First-principles data

## K2NiF4-type C2S
PBEsol results
elastic constant C33: 313.3 GPa
elastic constant C44: 105.7 GPa
Poisson's ratio (Hill average): 0.235
longitudinal speed of sound in a polycrystal: 8.935 km/s
transverse speed of sound in a polycrystal: 5.259 km/s
elastic Debye temperature: 791.9 K

## tetragonal lithium gallium sulfide (space group P-4m2)
PBEsol results
long-wavelength refractive index (mean over directions): 2.248
birefringence (extraordinary less ordinary index): -0.142

## tetragonal Ca$_4$GeTe$_5$ (space group I4/mmm)
PBEsol results
remark: without LO-TO splitting
highest zone-center phonon: 190 cm⁻¹

## tetragonal Hf$_5$Ni (space group P4/mmm), fixed Hf$_5$Pd cell
PBEsol+DMFT results
largest lasting moment of a d shell in the paramagnet: 0.116 μB
largest instantaneous moment of a d shell: 1.038 μB
mass enhancement of the quasiparticles: 1.069

## 1T-tantalum(IV) sulfide
r2SCAN+D3(BJ) results
remark: without LO-TO splitting
highest zone-center phonon: 382 cm⁻¹
measured: TaS2 (2H, P63/mmc): highest zone-centre phonon 404 cm⁻¹ (single crystal, 300 K, Raman spectroscopy)

## tetragonal ordered BaAl$_2$Si$_{1.5}$Sn$_{0.5}$ (space group P-4m2)
PBEsol results
remark: without LO-TO splitting
highest zone-center phonon: 349 cm⁻¹

## rhombohedral CsLuTe$_2$ (space group R-3m)
PET-OMAD-S+D3(BJ) (machine-learned potential) results
remark: without LO-TO splitting
highest zone-center phonon: 138 cm⁻¹

## cubic Sc$_2$RuCo (space group Fm-3m)
PBEsol results
remark: doubtful: the average over energy may be far from the value at the Fermi level itself, and can even change the other way
density of states within about 0.2 eV of the Fermi level: 0.606 states/eV per atom

## β-gallium(II) selenide
HSE06+D3 results
lowest optical phonon at the zone centre (negative if imaginary): 10.30 cm⁻¹

## tetragonal ordered In$_{0.5}$Ga$_{0.25}$Al$_{0.25}$As (space group P-4m2), fixed In$_2$GaAlSb$_4$ cell
r2SCAN0 results
calculated smallest direct gap: 0.664 eV

## tetragonal dinickel boride (space group I4/mcm), under 4.5 GPa
AM05 results
density of states within about 0.2 eV of the Fermi level: 0.601 states/eV per atom

## In2Ga2AlN5 (space group R3m)
PET-OMat-S (machine-learned potential) results
volume: 13 Å³ per atom

## trigonal In$_3$AlPN$_3$ (space group P3m1)
PBEsol results
volume: 16 Å³ per atom

## orthorhombic HfTi$_2$FeOs$_2$Al$_6$ (space group Imm2)
vdW-DF-cx results
remark: doubtful
hole mass (harmonic mean over directions): 0.642 m_e

## Eu4Pt (space group P2/m)
PBEsol results
magnetic moment: 5.8 μB per atom

## trigonal Lu$_3$Zr$_2$N$_4$ (space group P-3m1), fixed Y$_3$Zr$_2$N$_4$ cell
r²SCAN results
mean distance to the nearest neighbour: 2.351 Å
mean distance from the Lu site to its first shell of neighbours: 2.378 Å

## RbBa2O6At (space group R-3)
r²SCAN results
static dielectric constant: 12

## rhombohedral ordered In$_{0.6}$Al$_{0.4}$P$_{0.2}$Sb$_{0.8}$ (space group R3m), +3% equibiaxial strain in (0001)
GAM results
calculated band gap: 0.0 eV

## Al5P2As2Sb (space group Imm2)
HLE17 results
calculated band gap: 1.9 eV

## orthorhombic CsBi$_2$F$_7$ (space group Cmmm), under 5 GPa
SevenNet-l3i5 (machine-learned potential) results
volume: 19 Å³ per atom

## Ca2BN2Cl (space group R-3m)
PBEsol results
shear modulus (Hill average): 23.16 GPa
Young's modulus (Hill average): 61.61 GPa
elastic constant C11: 102.3 GPa
elastic constant C12: 45.95 GPa
elastic constant C13: 36.07 GPa

## orthorhombic RuPt$_3$ (space group Cmmm)
PET-MAD-S 1.6 (machine-learned potential) results
lowest optical phonon at the zone centre (negative if imaginary): 87.80 cm⁻¹

## monoclinic YSc$_5$Se$_3$S$_3$ (space group Cm)
r2SCAN+rVV10 results
volume: 19 Å³ per atom

## orthorhombic Cr$_5$Cu (space group Cmmm)
rev-vdW-DF2 results
density of states within about 0.2 eV of the Fermi level: 0.963 states/eV per atom